HSE06 run on HfMoSi₂C₄ in P3m1, (0001) plane strained biaxially by +1% finished: theoretical E_gap = 0.00 eV
HSE06 run on intermetallic TaNbCo₄Al₆ in I4/mmm, (100) plane strained biaxially by +0.5% finished: theoretical E_gap = 0.00 eV
HISS run on intermetallic Sr₂CuAl in R3m finished: theoretical E_gap = 0.00 eV
rev-vdW-DF2 run on B₂NP in P4̄m2, (001) plane strained biaxially by +2.4% finished: theoretical E_gap = 0.52 eV
HSE06 run on Ag2HgGeS2Se2 in Fmm2 finished: theoretical E_gap = 0.86 eV
LDA run on Cu₃AsS₄ in Pmn2₁, (100) plane strained biaxially by +1% finished: theoretical E_gap = 0.00 eV; vs experiment: unstrained Cu3AsS4 (Pmn21): band gap = 1.24 eV
MN12-SX run on Ge4SSe2Te in Cmmm finished: theoretical E_gap = 0.97 eV
HSEsol run on TaMoPt2Al4 in Pmmm finished: theoretical E_gap = 0.00 eV